DFT results

formula  space group  case  theory  remark  result  measured
CdZn$_{26}$O$_{27}$  F$\bar{4}$3m, no. 216  -  HSE06  -  cell volume per atom 12.1 Å3/atom  -
gamma-Li$_{3}$PS$_{4}$  -  -  the study of doping limits (r2SCAN, against HSE06's band edges)  -  depth of the n-type pinning level below the bottom of the conduction band 1.254 eV; p-type doping limit above the VBM 0.68 eV  -
Ti15TaO32  P-4m2  -  r2SCANh  -  heat of formation -3.35 eV/atom  -
GaAl$_{2}$As$_{3}$  Cc, no. 9  (33$\bar{1}$) slab  r2SCAN  -  surface energy 0.81 J m-2  -
TaGa$_{3}$  I4/mmm, no. 139  (112) slab  r2SCAN  -  surface energy 1.24 J m-2  -
AgCuZnSnTe$_{4}$  I$\bar{4}$, no. 82  -  r2SCANh  -  cell volume per atom 30.2 Å3/atom  -
Ti$_{2}$WO$_{6}$  P4$_{2}$/mnm, no. 136  -  r2SCAN  -  cell volume per atom 10.7 Å3/atom  -
CaCd$_{2}$P$_{2}$  P$\bar{3}$m1, no. 164  -  a search for surface states (r2SCAN)  may differ on a face or cut of like energy  calculated band gap narrowing due to unoccupied surface states 0.00 eV; calculated extent of occupied surface states into the band gap 0.02 eV; calculated total in-gap energy width of surface states 0.02 eV  -
ZrNi4As2  P42/mnm  (211) surface  r2SCAN+rVV10  -  surface energy 1.82 J m-2  -
LaAu2Al2  P4/nmm  -  r2SCAN  -  bulk modulus B 103 GPa  -
cubic Cu2 In1 Tb1  Fm-3m, no. 225  -  r2SCAN  -  theoretical density 9.29 g/cc; E$_{compound}$ − E$_{competing}$ phases 29 meV per atom; DOS(E$_{F}$) 0.32 per eV per atom  -
ZrTa$_{2}$C$_{2}$  R$\bar{3}$m, no. 166  -  r2SCAN+rVV10  -  magnetic moment per atom 0.00 Bohr magnetons per atom  -
SbTe$_{2}$  C2/m, no. 12  -  rev-vdW-DF2  -  heat of formation -0.05 eV/atom  -
Pr$_{3}$RuSi$_{3}$  C2/m, no. 12  -  r2SCAN  -  elongation of the equilibrium morphology 1.3; Wulff shape flatness 1.26; largest {hkl} Wulff area fraction 36.4 %; mean specific surface energy of the Wulff polyhedron 1.03 J m-2; formation energy of a 5 nm nanoparticle -0.596 eV/atom; sphericity of the Wulff shape 0.88  -
Co2SnAs  P21/c  -  r2SCAN+rVV10  the magnetic order is undecided  maximum local moment m$_{max}$ 0.43 μ_B; J$_{s}$ 0.00 T; absolute spin polarisation at the Fermi level 0.00 %; energy of the lowest non-ferromagnetic order relative to the ferromagnetic state -2 meV per magnetic atom  -
ZrTa$_{3}$C$_{4}$  Pm$\bar{3}$m, no. 221  -  r2SCAN  -  G 222 GPa; E 537 GPa  -
MnSbSe4  C2/m  -  optB86b-vdW  -  cell volume per atom 23.6 Å3/atom  -
wurtzite CdSe  P6$_{3}$mc, no. 186  -  r2SCAN+rVV10  -  theoretical density 5.59 g/cc; E$_{compound}$ − E$_{competing}$ phases -376 meV per atom; cohesive energy 2.74 eV/atom  density 5.66 g/cm³ (cadmoselite, wurtzite type, X-ray density), cohesive energy 2.46 eV per atom (Born-Haber cycle)
La5Bi4Se  Immm  -  r2SCAN+rVV10  -  G 32 GPa; E 81 GPa  -
Cd$_{3}$BeSe$_{4}$  P$\bar{4}$3m, no. 215  -  r2SCAN  -  theoretical density 5.40 g/cc; E$_{compound}$ − E$_{competing}$ phases 41 meV per atom; cohesive energy 2.91 eV/atom  -
BaSrInNbO$_{6}$  F$\bar{4}$3m, no. 216  -  G₀W₀@r2SCAN  -  calculated QP gap at the G0W0 level 5.65 eV  -
TiSe  P$\bar{6}$m2, no. 187  -  r2SCAN+rVV10  -  cell volume per atom 16.9 Å3/atom  TiSe (P63/mmc): volume 17.06 Å³/atom (diffraction)
Ba2Nd2Fe4O11  Cmmm  -  HSE06  4f moments left out  maximum local moment m$_{max}$ 3.88 μ_B; J$_{s}$ 0.00 T; energy of the lowest non-ferromagnetic order relative to the ferromagnetic state -266 meV per magnetic atom  -
6H-perovskite Ba$_{3}$CaRu$_{2}$O$_{9}$  -  interstitial sodium (Na$_{i}$)  r2SCAN  -  Na binding energy (one added atom) -0.55 eV; insertion voltage V$_{ins}$ (one Na atom added) -0.55 V; volume occupied by a single inserted Na atom 18.3 Å3; net cell magnetic moment change ΔM for one added Na atom 1 μ_B  -